{"formula": "Th3Ge2", "sg": "P4/mbm", "case": "(001) plane strained biaxially by -2.25%", "xc": "GGA-PBEsol", "density of states within about 0.2 eV of the Fermi level [states/eV per atom]": 0.866, "energy relative to the unstrained cell [meV/atom]": 11.99, "mean in-plane stress, positive in tension [GPa]": -3.235}
{"formula": "MoIr", "sg": "Pm-3m", "xc": "RPBE", "volume [Å³ per atom]": 15.7, "measured": "MoIr (Pmma): volume = 14.64 Å³/atom (diffraction)"}
{"formula": "TiP-type ZrAs", "sg": "P6_3/mmc", "case": "relaxed from P63/mmc", "xc": "PET-OMat-S (machine-learned potential)", "formation energy [eV per atom]": -1.15}
{"formula": "CdHgSSe", "sg": "R3m", "xc": "DFT-LDA", "remark": "without LO-TO splitting", "highest zone-center phonon [cm⁻¹]": 260}
{"formula": "Hf2GeSiO8", "sg": "Cmm2", "case": "+1.8% shear, axes [001] and [100]", "xc": "GLLB-SC", "electron effective mass [electron masses]": 0.60}
{"formula": "Nb3CN2", "sg": "P-3m1", "case": "(0001) plane strained biaxially by +2.4%", "xc": "GGA-PBE", "density of states within about 0.2 eV of the Fermi level [states/eV per atom]": 0.482}
{"formula": "MgSiO3", "sg": "C2/m", "case": "(100) biaxial strain, ε∥ = +3%, ε⊥ = 0", "xc": "PBE0@PBE", "theoretical band gap [eV]": 6.88, "measured": "unstrained MgSiO3 (enstatite, Pbca): band gap = 8.8 eV (300 K, normal-incidence specular reflectance)"}
{"formula": "InSe", "case": "2D slab, uniaxial ε = +2% along the shortest lattice translation", "xc": "CHGNet 0.3.0 (machine-learned potential)", "energy relative to the unstrained cell [meV/atom]": 0.705, "uniaxial stress, positive in tension [N/m]": 0.194}
{"formula": "BaSrIrO4", "sg": "I4mm", "xc": "GGA-PBEsol", "density of states within about 0.2 eV of the Fermi level [states/eV per atom]": 0.535}
{"formula": "Ir3NiSi8", "sg": "R-3m", "xc": "PET-OMat-S (machine-learned potential)", "volume [Å³ per atom]": 15.1}
{"formula": "RbKPtI6", "sg": "F-43m", "xc": "PET-OMat-S (machine-learned potential)", "formation energy [eV per atom]": -0.90}
{"formula": "InSc2BN4", "sg": "Cm", "xc": "GGA-PBE", "volume [Å³ per atom]": 14.4}
{"formula": "LaGe2NbO6", "sg": "Amm2", "xc": "GGA-PBE", "theoretical smallest direct gap [eV]": 3.102}
{"formula": "MnPd3Ge2", "sg": "Pnma", "xc": "GGA-PBE", "lattice constant a [Å]": 6.949, "lattice constant b [Å]": 3.162, "lattice constant c [Å]": 16.66, "measured": "a = 6.91, b = 3.146, c = 16.504 Å (on the paper's own axes)"}
{"formula": "NaAlSi2O6", "sg": "C2/c", "case": "on the lattice of NaScSi2O6", "xc": "HSEsol", "theoretical smallest direct gap [eV]": 6.149}
{"formula": "ScGaN2", "sg": "Imma", "xc": "revPBE", "remark": "doubtful: it includes the strain energy of another functional's geometry", "formation energy [eV per atom]": -0.93}
{"formula": "CoV2RuO6", "sg": "R3", "case": "(0001) plane strained biaxially by -1%", "xc": "GGA-PBEsol", "remark": "doubtful", "volume [Å³ per atom]": 9.3}
{"formula": "perovskite KTaO3", "case": "(001) plane strained biaxially by -1.6%", "xc": "GGA-PBEsol", "remark": "without LO-TO splitting", "highest zone-center phonon [cm⁻¹]": 595, "measured": "unstrained KTaO3 (Pm-3m): highest zone-centre phonon = 543 cm⁻¹ (powder, 300 K, infrared reflectivity)"}
{"formula": "ZrCl", "sg": "R-3m", "xc": "PBE+D2", "mean Fermi velocity [10⁵ m/s]": 2.332}
{"formula": "PbCdSSe", "sg": "R3m", "case": "-1% strain applied along the [0001] axis", "xc": "revTPSS", "volume [Å³ per atom]": 24.4}
{"formula": "HgCr2S4", "sg": "Fd-3m", "case": "-3% strain applied along the [001] axis", "xc": "GGA-PBEsol", "magnetic moment [μB per atom]": 0.85, "measured": "unstrained HgCr2S4 (spinel, Fd-3m): saturation moment per atom = 0.757 μB (4 K)"}
{"formula": "In3Al2GaSe6", "case": "2D slab", "xc": "DFT-LDA", "remark": "doubtful", "electron affinity [eV]": 4.87}
{"formula": "Cd3SeTe2", "sg": "P3m1", "xc": "GGA-PBE", "volume [Å³ per atom]": 34.0}
{"formula": "Mg2PbSi", "sg": "P6_3/mmc", "xc": "revPBE", "density of states within about 0.2 eV of the Fermi level [states/eV per atom]": 0.546}